Simulation summary

We ran PBEsol on MgZnSi2Sb4 [I-4] and found that its cell volume per atom is 28.5 Å^3/atom.

We ran GFN1-xTB (tight binding) on AlIn2P2As [No. 119] (under biaxial strain of -1.6% in the (001) plane) and found that its cell volume per atom is 24.5 Å^3/atom.

We ran PBEsol on YPbO2Cl [I4mm] and found that its cell volume per atom is 18.6 Å^3/atom.

When AlS [No. 58] is calculated with MS0, the cell volume per atom is 23.3 Å^3/atom.

When Hf3Ge3N8 [R-3m] (-1.5% biaxial strain in the (11-20) plane) is calculated with r2SCAN, the cell volume per atom is 11.5 Å^3/atom.

When ZnPb4S4Te [No. 44] is calculated with GAM, the cell volume per atom is 35.8 Å^3/atom.

We ran r2SCAN+rVV10 on PtNi3O6 [R3] (+1% biaxial strain in the (0001) plane) and found that its cell volume per atom is 9.7 Å^3/atom.

When In2Zr [No. 70] is calculated with LDA, the cell volume per atom is 21.8 Å^3/atom.

We ran MACE-MPA-0 (machine-learned potential) on PdMoTi4 [No. 123] and found that its cell volume per atom is 16.1 Å^3/atom.

We ran rigid-ion Morse (force field) on ilmenite-type SnCaO3 and found that its cell volume per atom is 13.4 Å^3/atom. Experimentally, it has a volume of 13.29 Å³/atom (diffraction).

When Zn3CdSeTe3 [No. 38] is calculated with r2SCAN+SOC, the cell volume per atom is 28.6 Å^3/atom.

We ran PBEsol on InBAl2Sb4 [No. 82] and found that its cell volume per atom is 27.1 Å^3/atom.

When GdLuO4 [No. 8] is calculated with r2SCAN, the cell volume per atom is 12.9 Å^3/atom.

We ran MACE-MPA-0 (machine-learned potential) on CuAu3 [No. 221] and found that its cell volume per atom is 16.7 Å^3/atom. Experiment gives it a volume of 15.58 Å³/atom (diffraction).

When B5P2AsBi2 [No. 5] (pressure: 5 GPa) is calculated with PET-OMat-S (machine-learned potential), the cell volume per atom is 14.7 Å^3/atom.

We ran optB88-vdW on Cu2Co2NiTa [No. 44] and found that its cell volume per atom is 12.2 Å^3/atom.